6R-TaS2 [R3m] by r2SCAN+rVV10 => average volume per atom 19 Å^3/atom; vs expt.: TaS2 (Fmm2): volume = 35.06 Å³/atom (diffraction)